{"formula": "Sc₆Sb₅Se", "sg": "#12", "xc": "SOGGA", "remark": "doubtful: it includes the strain energy of another functional's geometry", "ΔEf [eV/atom]": -1.07}
{"formula": "1T'-molybdenum(IV) telluride", "xc": "OFR2", "remark": "doubtful: it includes the strain energy of another functional's geometry", "ΔEf [eV/atom]": -0.29, "observed": "formation enthalpy -84 kJ/mol (powder, 298.15 K, quoted from O'Hare and Hope)"}
{"formula": "TaW₂Mo₄", "sg": "#107", "case": "(110) facet, 11.1 Å thick layer", "xc": "r2SCAN+D3(BJ)", "remark": "doubtful: it includes the strain energy of another functional's geometry", "E_surf [J/m2]": 3.71}
{"formula": "CrGeO4", "sg": "I41md", "xc": "CHGNet 0.3.0 (machine-learned potential)", "volume [Å³/atom]": 9.9}